Calculated properties

DFT-LDA predicts that CrBO<sub>3</sub> (space group R-3c) (remark: without LO-TO splitting) has a maximum zone-center phonon frequency (no LO-TO splitting) of 1264 cm⁻¹.

r2SCAN meta-GGA predicts that ordered Zr<sub>0.5</sub>Ti<sub>0.5</sub>O<sub>2</sub> (space group Pmma) (-4.5% biaxial strain parallel to (001)) (remark: without LO-TO splitting) has a maximum zone-center phonon frequency (no LO-TO splitting) of 761 cm⁻¹. Experimentally, unstrained Zr0.5Ti0.5O2 (zirconium titanate, Zr/Ti disordered, Pbcn) has a highest zone-centre phonon of 790 cm⁻¹ (powder, Raman spectroscopy).

r2SCAN meta-GGA gives NbP (space group I4<sub>1</sub>md) (-0.5% biaxial strain parallel to (001)) (remark: without LO-TO splitting) a maximum zone-center phonon frequency (no LO-TO splitting) of 390 cm⁻¹. In the lab, unstrained NbP (non-centrosymmetric body-centred tetragonal (NbAs type), I41md) shows a highest zone-centre phonon of 389.2 cm⁻¹ (single crystal, 300 K, polarized micro-Raman).

DFT (PBEsol) predicts that Ba2CaMoO6 (space group Fm-3m) (remark: without LO-TO splitting) has a maximum zone-center phonon frequency (no LO-TO splitting) of 801 cm⁻¹. Experiment gives it a highest zone-centre phonon of 802 cm⁻¹ (powder, Raman).

DFT-LDA predicts that ordered PbSe<sub>0.5</sub>Te<sub>0.5</sub> (space group R-3m) (-1% biaxial strain parallel to (0001)) (remark: without LO-TO splitting) has a maximum zone-center phonon frequency (no LO-TO splitting) of 128 cm⁻¹.

PET-OMat-S (machine-learned potential) gives ordered PbS<sub>0.75</sub>Se<sub>0.25</sub> (space group Cmmm) ((001) in-plane biaxial strain of +3%, no out-of-plane cell relaxation) (remark: without LO-TO splitting) a maximum zone-center phonon frequency (no LO-TO splitting) of 199 cm⁻¹.

PET-MAD-S 1.6 (machine-learned potential) gives AlBP<sub>2</sub> (space group P3m1) (remark: without LO-TO splitting) a maximum zone-center phonon frequency (no LO-TO splitting) of 699 cm⁻¹.

DFT (PBEsol) predicts that stishovite (SiO2) (space group P42/mnm) (+4.5% uniaxial strain along [110], other dimensions held) (remark: without LO-TO splitting) has a maximum zone-center phonon frequency (no LO-TO splitting) of 890 cm⁻¹. As measured, unstrained SiO2 (P42/mnm) has a highest zone-centre phonon of 966.2 cm⁻¹ (Raman).

PET-OMat-S (machine-learned potential) predicts that CoPdNi2 (space group Pmm2) (remark: without LO-TO splitting) has a maximum zone-center phonon frequency (no LO-TO splitting) of 262 cm⁻¹.

PET-OMAD-S (machine-learned potential) predicts that Bi<sub>4</sub>InCdSr<sub>2</sub> (space group I-4m2) (remark: without LO-TO splitting) has a maximum zone-center phonon frequency (no LO-TO splitting) of 131 cm⁻¹.

RPBE predicts that PdPtCl<sub>8</sub> (space group Imm2) (remark: without LO-TO splitting) has a maximum zone-center phonon frequency (no LO-TO splitting) of 336 cm⁻¹.

PET-OMat-S (machine-learned potential) predicts that Ga2Al2N3P (space group P3m1) (remark: without LO-TO splitting) has a maximum zone-center phonon frequency (no LO-TO splitting) of 705 cm⁻¹.